Calculated properties

| formula | symmetry | system | method | remark | result | measured |
|---|---|---|---|---|---|---|
| AgBaSi(11-20) surface | P63/mmc, #194 | 8.7 Å thick film | MS0 | - | near-Fermi-level density of states (DOS, window half-width ≈ 0.2 eV) 0.780 states/eV per atom | - |
| ordered Ta2.5Nb0.5Te4 | Pm, #6 | - | OFR2 | - | near-Fermi-level density of states (DOS, window half-width ≈ 0.4 eV) 0.418 states/eV per atom | - |
| Cd3Gd | P63/mmc, #194 | - | HSE06 | - | net magnetization 1.88 Bohr magnetons per atom | - |
| In3MgSr | I-4m2, #119 | - | r2SCAN | - | lattice parameter along the a axis 4.696 angstrom; cell parameter along the c axis 12.68 angstrom | a = 4.689, c = 12.629 Å (single crystal, single-crystal X-ray diffraction) |
| ordered PbS0.5Se0.5(101) surface | I41/amd, #141 | 10.7 Å thick film | PBEsol | - | calculated VBM–CBM gap 0.88 eV | bulk PbS0.5Se0.5 (alloy, Fm-3m): band gap = 0.33 eV (300 K) |
| Cu2Sn | P4/nmm, #129 | - | HSE06 | doubtful | near-Fermi-level density of states (DOS, window half-width ≈ 0.4 eV) 0.260 states/eV per atom | - |
| barium molybdate(001) surface | P21/m, #11 | 14.9 Å thick film | HLE16 | - | EA 3.15 eV | - |
| ordered CdS0.5Se0.5(11-20) surface | P3m1, #156 | 4.2 Å thick film | HSE06@PBE | - | VBM depth below vacuum 6.66 eV | - |
| Ag3Au4In2 | - | (001)-oriented film, film thickness ~8 Å, plane indexed on the ordered lattice, Cu replacing the outermost Ag atoms | LDA | - | near-Fermi-level density of states (DOS, window half-width ≈ 0.2 eV) 0.288 states/eV per atom | - |
| lithium aluminum selenide | I-42d, #122 | - | revTPSS | doubtful: it includes the strain energy of another functional's geometry | ΔHf -1.13 eV per atom | - |
| triiron silicide | P63/mmc, #194 | - | rVV10 | - | net magnetization 1.30 Bohr magnetons per atom | Fe3Si (D0_3, Fm-3m): saturation moment per atom = 1.15 μB (polycrystal, 300 K, MPMS magnetometry) |
| double perovskite La2LiO6Sb(010) surface | - | 11.5 Å thick film | HSEsol+SOC | - | calculated VBM–CBM gap 4.01 eV | - |
| Ta2PdSe6 | C2/m | P substituting for Se (site 2 of 3), 1 in 18 | HSE06+D3(BJ) | - | near-Fermi-level density of states (DOS, window half-width ≈ 0.4 eV) 0.150 states/eV per atom | - |
| MgO8Sn7 | I4mm, #107 | point defect Bi_{Sn} (site 4 of 7), site fraction 1/14 | HSE06+D3(BJ) | - | calculated occupied-unoccupied gap 0.000 eV | - |
| Cu3GaSr4 | Pmm2, #25 | point defect V_{Sr} (q = 0) (next to 6 Cu, 1 Ga and 6 Sr), periodic cell with 32 atoms | r2SCAN | - | near-Fermi-level density of states (DOS, window half-width ≈ 0.4 eV) 0.631 states/eV per atom | - |
| zirconium disilicide | C2/c, #15 | point defect Bi_{Si} (next to 4 Si and 4 Zr), site fraction 1/20 | optB88-vdW | - | near-Fermi-level density of states (DOS, window half-width ≈ 0.4 eV) 0.328 states/eV per atom | - |
| CuIn3P2Te2 | P-4m2 | Ge substituting for P, 1 in 8 | HSE06 | - | calculated maximum bandgap in the neighbourhood of the Fermi energy 0.735 eV; calculated occupied-unoccupied gap 0.000 eV | - |
| AsPt3Y | I4mm, #107 | - | HSE06 | doubtful: it includes the strain energy of another functional's geometry | ΔHf -1.02 eV per atom | - |
| AgH4NS4W | I-4, #82 | point defect Se_{N}, site fraction 1/4 | rev-vdW-DF2 | - | total spin magnetic moment of the cell 0.998 μB; maximum atom-resolved spin moment 0.257 μB | - |
| CoGaGe | Pnma, #62 | point defect Ir_{Co}, site fraction 1/8 | HSE06 | - | substitutional energy -0.92 eV | - |
| B2CrV | Amm2, #38 | point defect Mo_{V}, site fraction 1/7 | r2SCAN+SOC | - | near-Fermi-level density of states (DOS, window half-width ≈ 0.4 eV) 0.510 states/eV per atom | - |
| AsIn7P6 | R3m, #160 | point defect Pb_{In} (site 2 of 7), site fraction 1/21 | N12 | doubtful | total spin magnetic moment of the cell 0.105 μB; maximum atom-resolved spin moment 0.012 μB | - |
| Co2Ga2Ge | P-3m1, #164 | - | PBEsol | - | ΔHf -0.32 eV per atom | - |
| LiLuSTe(11-20) surface | P3m1, #156 | 6.1 Å thick film | HISS+SOC | - | calculated VBM–CBM gap 2.82 eV | - |